First-principles data

At the r2SCAN meta-GGA level, an atomically thin sheet of titanium tribromide (+1.5% uniaxial strain along a shortest lattice vector) shows a largest on-site spin moment of 0.874 μB.
According to DFT-LDA, Bi₂MnTe₄ (R-3m) has a largest on-site spin moment of 4.615 μB. In experiments on it, the ordered moment is 4.04 μB (for Mn, 10 K, neutron powder diffraction).
According to PBE+U, Co5AgF12 (Cmmm) has a largest on-site spin moment of 2.840 μB.
According to mBJ, MnCdSe₂ (Pm) (+3% biaxial strain in the (100) plane) has a largest on-site spin moment of 4.274 μB.
According to r2SCAN meta-GGA, AlFeMnO₄ (Pnma) has a largest on-site spin moment of 4.440 μB.
At the HSE06 hybrid DFT level, manganese disulfide (Fd-3m) shows a largest on-site spin moment of 3.308 μB. Experimentally, MnS2 (pyrite, Pa-3) has an ordered moment of 5 μB (for Mn).
At the PBE+U level, MgNi5O8 (F-43m) shows a largest on-site spin moment of 2.000 μB.
According to DFT (PBE), CuCo₄Y₄P₈ (Amm2) has a largest on-site spin moment of 0.500 μB.
At the PBE+U level, Fe₃K₅O₆ (I-42d) shows a largest on-site spin moment of 4.120 μB.
At the r2SCAN meta-GGA level, NiYBaO₄ (Pnma) shows a largest on-site spin moment of 0.900 μB.
According to DFT (PBE), CoFe₄B₂P (I4/mcm) has a largest on-site spin moment of 1.570 μB.
At the r2SCAN meta-GGA level, NiCo₃Cs₄F₁₂ (I4/mmm) shows a largest on-site spin moment of 2.760 μB.